Calculations on YNiAl4Ge2 [R-3m] with r2SCAN meta-GGA yield an incompressibility of 95 GPa.
Calculations on Cu13MnSn3S16 [P-43n] with HSE06 hybrid DFT yield a computed VBM–CBM gap of 0.0 eV.
With r2SCAN meta-GGA, we obtain for Mg16AgZn12 [Cm] an intraband plasma frequency of 4.35 eV, a Fermi-surface rms average of vF of 6.39 ×10⁵ m/s, a figure of merit ρ0λ of 18.0 ×10⁻¹⁶ Ω m², a lowest Drude plasma frequency of 4.01 eV, a maximum Drude plasma frequency of 4.52 eV and a ρ0λ along the best axis of 16.9 ×10⁻¹⁶ Ω m².
With r2SCAN meta-GGA, we obtain for BaSrPtAg [Amm2] a wavelength of the reflectance dip of 540 nm and a reflectivity at the bottom of the spectral dip of 39 %.
In the lab, MgAu (Pm-3m) shows a volume of 17.31 Å³/atom (diffraction). Calculations on B2 MgAu [Pm-3m] with r2SCAN meta-GGA yield a V/N of 18 Å^3/atom.
Calculations on SrP5 [P2_1] with r2SCAN meta-GGA yield an energy above the convex hull of 55 meV atom⁻¹, a cohesive energy of 3.61 eV per atom and a calculated density of 2.89 g/cc.
Calculations on CaPb2S3 [Immm] with r2SCAN shifted to the HSE06 gap + SOC yield a computed absorption onset relative to the band gap of 0.07 eV, a photon energy at which the direct absorption coefficient reaches 10 μm⁻¹ of 1.88 eV, an absorption coefficient at 589 nm from direct transitions of 16 per μm and a theoretical maximum power conversion efficiency of a 0.5 μm thick solar cell from direct absorption of 30.5 %.
Calculations on PtInGe [R-3m] with r2SCAN meta-GGA yield an unscreened free-carrier plasma energy ħω_p of 6.49 eV, a lowest plasmon energy of 14.05 eV, a plasmonic FOM (−Re ε/Im ε) at 633 nm of 0.40, a solar absorptivity of the opaque material of 33 %, a fraction of daylight transmitted by a 10-nm-thick film of 29 % and a width of the hyperbolic region of 0.00 eV.